Calculations on NbSi2C3 (space group P3m1) with rVV10 yield an atomic volume of 11 A^3/atom.
Calculations on ordered Mg0.75Zn0.25O (space group P4/mmm) (-3% uniaxial deformation along [001]) with rigid-ion Morse (force field) yield an atomic volume of 9 A^3/atom.
Experimentally, CoFe (Pm-3m) has an ordered moment of 2.9 μB (for Fe, ordered alloy, neutron diffraction and magnetometer). Calculations on CoFe (space group Imma) with DFT (PBEsol) yield an electronic DOS in a window of about ±0.4 eV centered on the Fermi energy of 1.405 states/eV per atom, a degree of spin polarisation around EF of -10.63 %, a max. atomic spin moment ms of 2.244 μB and an energy relative to the R-3m ordering of -6.500 meV atom⁻¹.
As measured, unstrained Mo0.5W0.5S2 (alloy, P63/mmc) has a smallest direct gap of 1.86 eV (300 K, A exciton transition energy, exciton binding not added). Calculations on WMoS4 (space group R3m) (-0.75% uniaxial strain along [1-100]) with GFN1-xTB (tight binding) (remark: doubtful: it relaxed to a cell whose proportions differ from the given one's by over 8%) yield a calculated lowest direct band-gap energy E_dir of 1.221 eV.
With SevenNet-l3i5 (machine-learned potential), we obtain for MgCdIn4O8 (space group F-43m) a G_Hill of 49.34 GPa, a Young's modulus E in the Hill approximation of 131.9 GPa, a C11 of 181.7 GPa, a C12 of 110.8 GPa, a C44 of 61.53 GPa and a polycrystalline Poisson's ratio ν (Hill average) of 0.337.
Calculations on ordered Ge0.2Si0.8C (space group P3m1) with HSE06@PBE yield a calculated energy gap of 2.4 eV.
In experiments on Bi8Te9 (R-3m), the formation enthalpy is -286.9 kJ/mol (powder, 298 K, EMF of concentration cells). With r2SCAN+D3(BJ), we obtain for Bi8Te9 (space group R-3m) an E_form of -0.2 eV atom⁻¹.
With DFT (PBEsol), we obtain for Rb2S (space group P6_3/mmc) (in the K2S lattice) a mean NN distance of 3.162 Å and a Rb-site bond distance averaged over the first neighbor shell of 3.397 Å.
Experimentally, WO3 (phase not stated) has a Debye temperature of 380 K (1 to 55 K, calorimetric, heat capacity). Calculations on WO3 (space group Pm-3m) with DFT (PBEsol) yield a polycrystalline shear wave velocity of 4.329 km/s and a Debye temperature (elastic) of 598.1 K.
With DFT (PBEsol), we obtain for ordered CdS0.6Se0.2Te0.2 (space group R3m) an E_form of -0.5 eV atom⁻¹.
Calculations on MnZn2Te3 (space group Cm) with PET-OMat-S (machine-learned potential) yield an atomic volume of 30 A^3/atom.
Calculations on BVCGe (space group R3m) with DFT-LDA yield an electronic DOS in a window of about ±0.2 eV centered on the Fermi energy of 0.589 states/eV per atom and an average electron speed at the Fermi level of 2.470 10⁵ m/s.
As measured, CoHf (Pm-3m) has a volume of 15.84 Å³/atom (diffraction). Calculations on B2 CoHf with DFT (PBE) (remark: not the ground state) yield an atomic volume of 16 A^3/atom.
Calculations on Mo4SSe7 (space group Pm) (+3% biaxial strain in the (001) plane) with r2SCAN+D3(BJ) yield an electron band mass of 0.63 m0.
Calculations on chalcopyrite LiInS2 (space group I-42d) with r2SCAN+D3(BJ) yield a C33 of 61.37 GPa, a C44 of 27.89 GPa, a polycrystalline Poisson's ratio ν (Hill average) of 0.319, a vL (polycrystal) of 4.384 km/s, a polycrystalline shear wave velocity of 2.262 km/s and a Debye temperature (elastic) of 267.5 K.
Calculations on LaTiSO6 (space group P312) with DFT (PBE) yield an E_form of -2.2 eV atom⁻¹.
Calculations on a freestanding sheet of MoS2 with CHGNet 0.3.0 (machine-learned potential) yield an average in-plane Young's modulus of the sheet of 75.50 N/m.
Experiment gives LaAl2Zn2 (I4/mmm) a volume of 20.29 Å³/atom (diffraction). With SevenNet-l3i5 (machine-learned potential), we obtain for LaAl2Zn2 (space group P-3m1) an atomic volume of 23 A^3/atom.
Calculations on TiPtSi (space group F-43m) with optB88-vdW yield a minimum optical phonon frequency ω_min at the Γ point (imaginary modes negative) of 246.7 1/cm.
Calculations on B2 LaIn with r2SCAN+rVV10 yield a C44 of 42.14 GPa and a polycrystalline Poisson's ratio ν (Hill average) of 0.311.
Calculations on Pb3Zr2HfO9 (space group Pm) (in the Pb3Zr2TiO9 lattice) with hybrid DFT (HSE06) yield a calculated lowest direct band-gap energy E_dir of 3.862 eV.
With SCAN, we obtain for Mg4GeSiO8 (space group F-43m) a calculated lowest direct band-gap energy E_dir of 4.686 eV.
Calculations on W3Pt2Si4 (space group C2/m) with MACE-MPA-0 (machine-learned potential) yield an E_form of -0.2 eV atom⁻¹.
With DFT (PBE), we obtain for RuIrNiCu (space group Pmm2) (-0.5% uniaxial deformation along [100]) a calculated energy gap of 0.0 eV.
With DFT (PBE), we obtain for In4GaN3As2 (space group R3m) (5 GPa) an atomic volume of 19 A^3/atom.
Calculations on MoReS6 (space group P4/m) with DFT (PBE) yield a minimum optical phonon frequency ω_min at the Γ point (imaginary modes negative) of 54.86 1/cm.
Calculations on Cd3HgTe4 (space group Pm) (+3% uniaxial strain along [010]) with optB88-vdW yield an atomic volume of 37 A^3/atom.
With DFT (r2SCAN), we obtain for a freestanding sheet of ordered Ge2PBr0.5Cl0.5 (uniaxial strain of +3% in the sheet plane, transverse to the shortest primitive vector) (remark: doubtful) a CBM depth below vacuum of 4.2 eV.
With DFT (PBEsol), we obtain for AuSbSSe (space group R3m) (2 GPa) (remark: doubtful) an electron band mass of 0.20 m0.
With DFT (PBEsol), we obtain for Li2Co3TaO8 (space group R-3m) (-2% uniaxial deformation along [0001]) an atomic volume of 9 A^3/atom.
With DFT (r2SCAN), we obtain for double perovskite Rb2NaInF6 a calculated lowest direct band-gap energy E_dir of 6.436 eV.
With DFT (PBEsol), we obtain for CoMnSb (space group I-4m2) (remark: not the ground state) an electronic DOS in a window of about ±0.4 eV centered on the Fermi energy of 0.864 states/eV per atom and a max. atomic spin moment ms of 3.280 μB.